Ac4As3Br (Pm-3m); r2SCAN meta-GGA; electrical resistivity due to phonon scattering at room temperature in the direction of highest conductivity, calculated with r²SCAN 29.49 uOhm cm; maximum-to-minimum directional resistivity ratio from the r²SCAN functional 1; r2SCAN electron-phonon resistivity at 77 K in the Ziman approximation 5.96 uOhm cm; r2SCAN phonon-limited TCR at room temperature 0.35 % per K; Drude relaxation time at room temperature (r2SCAN) 11.3 fs; intraband plasma energy at the r2SCAN level 3.83 eV
lead iodide (PbI2) (Pnma, #62); r2SCAN+rVV10; min. optical phonon freq. 12 cm^-1; highest vibrational frequency 120 cm^-1
Sb2TeSe2 (R3m); G0W0 from r2SCAN; minimum direct gap from r²SCAN-based G₀W₀ 0.32 eV; minimum direct gap minus fundamental gap from G0W0 on top of r2SCAN 0.00 eV
Ca2Ni3O8 (C2/m), temperature: 300; Boltzmann equation in PET-MAD, on a structure that the potential relaxed and DFT didn't; MLIP-BTE fraction of phonon thermal conductivity arising from intermode tunneling at room temperature 2 %; τ_4ph⁻¹/τ_tot⁻¹ for heat-carrying phonons at room temperature (machine-learned potential, Boltzmann equation) 3 %; MLIP-BTE mean free path Λ50 at 50% thermal conductivity accumulation at room temperature 52.3 nm
Bi2HgO4 (C2/m, #12); r2SCAN+D4; low-frequency dielectric constant 31.0
Ba2P (R-3m, #166); optB86b-vdW; ρ_calc 3.53 g/cc; decomposition energy (negative if stable) 48 meV per atom; Fermi-level density of states 0.60 per eV per atom
Lu2Au3Hg (P4mm, #99); anisotropic Eliashberg theory in PBEsol; Tc obtained by solving the anisotropic Eliashberg equations 0.0 K
BSeCl (Pnma, #62); r2SCAN+rVV10; ρ_calc 3.01 g/cc; cohesive energy 4.02 eV per atom
elpasolite Cs2KBiCl6; r2SCAN+rVV10; ρ_calc 3.43 g/cc; decomposition energy (negative if stable) 24 meV per atom; cohesive energy 3.23 eV per atom
KTbCr2O8 (P2_12_12_1, #19); r2SCAN, of the electrons alone, at long wavelengths; refractive index 1.861; double refraction 0.062
Zr2ReTc3 (Cmcm, #63); linear response in r2SCAN; EPC constant λ 1.01
Ba2BiAlO6 (Fm-3m, #225), temperature: 300; Boltzmann equation in PET-MAD, on a structure that the potential relaxed and DFT didn't; mean phonon thermal conductivity κph at room temperature from the Peierls-Boltzmann equation with a learned interatomic potential 5.96 W/(m·K); highest principal lattice thermal conductivity at room temperature from the Peierls–Boltzmann equation with a machine-learned force field 5.96 W/(m·K); lattice contribution to the thermal conductivity at room temperature, minimized over direction (Boltzmann equation, ML interatomic potential) 5.96 W/(m·K); ratio of largest to smallest principal lattice thermal conductivity at room temperature from the phonon Boltzmann equation with a machine-learnt potential 1.00; MLIP-BTE average κ_lat at room temperature with no isotope scattering 5.97 W/(m·K); phonon ⟨Γ/ω⟩ at room temperature (MLIP, BTE) 2.7 %
CuIn2S3I (Cm, #8); r2SCAN+rVV10; theoretical direct gap Eg^dir 0.66 eV
TiPtGa (P63/mmc); r2SCAN meta-GGA; theoretical energy band gap 0.00 eV
barium tritelluride (BaTe3) (P-42_1m, #113), element: Te; r2SCAN meta-GGA; mean Te 3d5/2 core-level shift due to screening 0.56 eV
antifluorite lithium oxide; r2SCAN meta-GGA; bulk elastic modulus 87 GPa [lab value: bulk modulus = 82 GPa (300 K, from elastic constants by inelastic neutron scattering)]
Zr3TiPb2N2 (P3m1, #156); r2SCAN meta-GGA; net magnetic moment μ 0.00 Bohr magnetons per atom
Rh2GaAl (P4/mmm, #123); r2SCAN meta-GGA; spin polarization of the current (negative for minority spin) 0.0 %
LaAgTiO4 (P4/nmm); r2SCAN meta-GGA; electron effective mass m* 0.81 m0
lanthanum lutetium oxide (LaLuO3) (Pnma, #62), temperature: 300; Boltzmann equation in r2SCAN; κl,avg at room temperature (r²SCAN) 2.83 W/(m·K); smallest principal value of the lattice thermal conductivity tensor at room temperature from the Boltzmann transport equation with r²SCAN 2.78 W/(m·K); κL anisotropy (max/min) at room temperature from the r²SCAN phonon BTE 1.04; mode-averaged phonon linewidth normalized by frequency at room temperature with the r2SCAN meta-GGA 4.1 %; fraction of the phonon thermal conductivity carried by interband tunneling at room temperature (r2SCAN BTE) 16 %
Ta2CuH3 (P4/nmm, #129); r2SCAN meta-GGA; formation energy -0.05 eV per atom
La4GeC4 (I-42d, #122); a learned potential, on a structure that the potential relaxed and DFT didn't; equilibrium volume V0 from ML force field relaxation only (no DFT relaxation) 19.63 Å³ per atom; E_f (MLIP energy and geometry, not DFT-relaxed) -0.430 eV per atom; MLP-predicted formation energy with respect to competing phases for a structure relaxed by the MLP only, without DFT 21 meV per atom
Rb5TaCu2P4 (P-1), temperature: 450; Boltzmann equation in r2SCAN; orientation-averaged phonon thermal conductivity at 450 K from r²SCAN Boltzmann transport calculations 0.43 W/(m·K); smallest principal value of the lattice thermal conductivity tensor at 450 K from the Boltzmann transport equation with r²SCAN 0.34 W/(m·K); κL anisotropy (max/min) at 450 K from the r²SCAN phonon BTE 1.68; mean phonon Γ/ω at 450 K (r2SCAN BTE) 6.3 %; fraction of the phonon thermal conductivity carried by interband tunneling at 450 K (r2SCAN BTE) 39 %
rutile palladium dioxide; r2SCAN meta-GGA; solar absorption efficiency of a flat surface 63 %; daylight transmittance at a film thickness of 200 nm 2 %